First-principles data

| Compound | Symmetry | Functional | Remark | Result | measured |
|---|---|---|---|---|---|
| NiCr₃Sb₄ | P3̄m1 | r2SCAN | - | states at Fermi level with spin-orbit coupling 0.25 per eV per atom | - |
| Hf₂CuCs₃Te₁₀ | P1̄ | r²SCAN+rVV10 | - | formation energy -0.85 eV/atom | - |
| rhombohedral perovskite cesium germanium trichloride | - | r²SCAN+rVV10 | - | bulk over shear modulus 1.65; longitudinal sound speed 2.85 km/s; transverse sound speed 1.65 km/s; mean sound speed 1.83 km/s; Debye temperature 174 K; minimum lattice thermal conductivity 0.35 W/(m K) | - |
| ThY₃Li₄S₈ | R3̄m | r2SCAN | - | interband ε2 (0.5 eV) 0.17; interband ε2 (0.75 eV) 0.27; interband ε2 (1 eV) 0.16; interband ε2 (1.25 eV) 0.59; interband ε2 (1.5 eV) 1.0; interband ε2 (2 eV) 0.27 | - |
| AuCeO | P4/nmm | r2SCAN | - | sizes of spin moments (with spin-orbit coupling, Ce) 0.77 μB; net spin moment (with spin-orbit coupling) 0.87 μB per formula unit | - |
| Mg₂Y₃ | P4/mmm | r2SCAN | - | formation energy -0.08 eV/atom | - |
| Pd₄Ru | I4/m | r2SCAN | - | volume 14.8 Å³/atom | - |
| GaNiTa₄ | P4/mcc | r2SCAN | - | permittivity at 633 nm (ε1) 6.5; permittivity at 633 nm (ε2) 29 | - |
| CuNiSc₂C | P4/mmm | r2SCAN | - | electrons per atom (filled shells, C 2p) 3.6; band centre from the Fermi level (filled shells, C 2p) -3.82 eV | - |
| SnV₄GeN₂ | P6̄m2 | r2SCAN | - | volume 12.8 Å³/atom | - |
| ScYAs₂ | P4/mmm | r2SCAN | - | states at the Fermi level per eV per atom of its element (Y 4d) 0.091; states at the Fermi level per eV per atom of its element (Sc 3d) 0.11; states at the Fermi level per eV per atom of its element (As 4s) 0.00; states at the Fermi level per eV per atom of its element (As 4p) 0.066 | - |
| LaNi2GeN | Cmcm | r2SCAN | - | mean Bader charge (La) 1.71 e; mean Bader charge (Ni) 0.03 e; mean Bader charge (Ge) -0.26 e; mean Bader charge (N) -1.50 e | - |
| RbAlN₄H₈ | P4/n | r²SCAN+rVV10 | - | volume 9.2 Å³/atom | volume = 10.55 Å³/atom (diffraction) |
| CaMnO(BO3) | Pnma | r²SCAN+U | - | quadrupole coupling size (Mn) 24.0 MHz; highest NQR line (Mn) 6.81 MHz; field gradient Vzz (B) 2.67 ×10²¹ V/m²; field gradient's asymmetry (B) 0.08; quadrupole coupling size (B) 2.62 MHz; highest NQR line (B) 1.31 MHz | - |
| MgZn4Ga4 | I4/mmm | r2SCAN | - | formation energy 0.04 eV/atom | - |
| BiBa₄AsO | Cmcm | r²SCAN+rVV10 | - | mean electron effective mass 0.27 m_e | - |
| Au₃Sc₄Ge | R3̄m | r2SCAN | - | permittivity at 633 nm (ε1) 2.8; permittivity at 633 nm (ε2) 9.8 | - |
| SrPt4In | F-43m | r2SCAN | metallic, and in good metals electrons carry most of the heat | electronic thermal conductivity by Wiedemann Franz at 300 K 24 W/(m K); bulk over shear modulus 3.21; longitudinal sound speed 3.80 km/s; transverse sound speed 1.79 km/s; mean sound speed 2.01 km/s; Debye temperature 225 K; minimum lattice thermal conductivity 0.58 W/(m K) | - |
| Al₂PtNi | P4/mmm | r2SCAN | - | reflectance (450 nm) 45 %; reflectance (550 nm) 52 %; reflectance (633 nm) 46 %; reflectance (650 nm) 43 % | - |
| BaPd2GaSn | P4/nmm | r2SCAN | - | shear modulus 25.5 GPa; Young's modulus 68.8 GPa; Poisson ratio 0.35; density 7.87 g/cm³; hydrostatic bulk modulus 76.0 GPa; universal anisotropy index 0.38 | - |
| Rb2AgVS4 | Fddd | r²SCAN+rVV10 | - | field gradient Vzz (V) 1.71 ×10²¹ V/m²; field gradient's asymmetry (V) 0.66; quadrupole coupling size (V) 2.15 MHz; highest NQR line (V) 0.439 MHz; field gradient Vzz (S) -4.11 ×10²¹ V/m²; field gradient's asymmetry (S) 0.91 | - |
| C₁₄H₂₈CuN₂O₁₂S₂ | P1̄ | HSE06 | - | sizes of the largest moments within atomic spheres (Cu) 0.80 μB | - |
| TaCrSr₂O₆ | Fm3̄m | r²SCAN+U shifted to the HSE06 gap | - | onset of direct absorption at 10 per μm 4.98 eV; direct absorption at 589 nm 0.00 per μm; efficiency of an ideal solar cell 0.5 μm thick by direct absorption 0.0 % | - |
| Sn₂MnTeO₈ | Cmmm | r²SCAN+U | - | states at the Fermi level per eV per atom of its element (Mn 3d) 0.50; states at the Fermi level per eV per atom of its element (Sn 5s) 0.027; states at the Fermi level per eV per atom of its element (Sn 5p) 0.004; states at the Fermi level per eV per atom of its element (Te 5s) 0.040; states at the Fermi level per eV per atom of its element (Te 5p) 0.002; states at the Fermi level per eV per atom of its element (O 2p) 0.059 | - |